Computed values

rhombohedral BaNi2V2O8 (R-3) by r2SCAN+rVV10 => atomic volume 12.3 Å³ per atom; vs observed: volume 12.58 Å³/atom (diffraction)
tetragonal Rh3CuBe2 (P4/mmm) by r²SCAN => atomic volume 11.3 Å³ per atom
NaSr2TcH6 (Fm-3m) by r²SCAN => atomic volume 12.0 Å³ per atom
tetragonal YTi2Si2C (P4/mmm) by r²SCAN => atomic volume 16.1 Å³ per atom
MnCl (P-3m1) by r2SCAN+U+rVV10 => atomic volume 21.7 Å³ per atom
orthorhombic CeRe4Al2 (Cmmm) by PBE => atomic volume 18.3 Å³ per atom
Mn2Ga3 (P4/m) by r²SCAN => atomic volume 14.4 Å³ per atom
monoclinic NiS3 (P21) by PBE => atomic volume 23.9 Å³ per atom
cubic MnPdZnAl (F-43m) by r²SCAN => atomic volume 14.4 Å³ per atom
rhombohedral KFeF4 (R-3m) by r²SCAN => atomic volume 15.7 Å³ per atom; vs observed: KFeF4 (Pmn21): volume 15.11 Å³/atom (diffraction)
GaRuO4 (Cmmm) by r²SCAN => atomic volume 10.4 Å³ per atom
KLi3S2 (P4/nmm) by r2SCAN+rVV10 => atomic volume 18.1 Å³ per atom
orthorhombic BaCdO2 (Pnma) by r2SCAN+rVV10 => atomic volume 16.7 Å³ per atom; vs observed: volume 16.86 Å³/atom (diffraction)
Be7B26 (P1) by r2SCANh => atomic volume 7.4 Å³ per atom
cubic CeB6 (Pm-3m), spin polarisation off by r²SCAN => atomic volume 9.9 Å³ per atom; vs observed: CeB6 (Pm-3m): volume 10.12 Å³/atom (165 K, diffraction)
orthorhombic AgF4 (Fdd2) by r²SCAN => atomic volume 13.4 Å³ per atom
PbAu2S2 (P41212) by r2SCAN+rVV10 => atomic volume 23.8 Å³ per atom
monoclinic TcO2 by r2SCAN+rVV10 => atomic volume 10.7 Å³ per atom
NaLiMn3As3 (R3m) by r²SCAN => atomic volume 20.3 Å³ per atom
B2 YAu by PBE => atomic volume 23.4 Å³ per atom; vs observed: volume 22.54 Å³/atom (diffraction)
rhombohedral CrMoN2 (R3m) by r²SCAN => atomic volume 9.5 Å³ per atom
trigonal NaCrVF6 (P312) by r2SCAN+U => atomic volume 12.8 Å³ per atom
triclinic BiCuW2O8 (P-1) by HSE06 => atomic volume 13.5 Å³ per atom; vs observed: BiCuW2O8 (P1): volume 13.12 Å³/atom (diffraction)
orthorhombic MnO(OH) (Pmn21) by r2SCAN+U => atomic volume 8.5 Å³ per atom; vs observed: MnO(OH) (Pnma): volume 8.72 Å³/atom (diffraction)
Zr2BI (P63/mmc), no spin by r²SCAN => atomic volume 20.1 Å³ per atom
orthorhombic Sr(OCN)2 (Fdd2) by PBE => atomic volume 15.3 Å³ per atom
monoclinic CdInAlTe4 (Pc) by r²SCAN => atomic volume 34.6 Å³ per atom
monoclinic FeO (C2/c) by r2SCAN+U => atomic volume 10.3 Å³ per atom; vs observed: FeO (R-3m): volume 10.07 Å³/atom (8 K, diffraction)
cubic NaV7O8 (Fm-3m) by r²SCAN => atomic volume 9.9 Å³ per atom
hexagonal Na2Cu2ZnSe3 (P63mc) by r²SCAN => atomic volume 20.4 Å³ per atom
monoclinic LaYAl2 (P21/m) by r²SCAN => atomic volume 27.6 Å³ per atom
Na3In3Te2Se4 (R3m) by PBEsol => atomic volume 25.8 Å³ per atom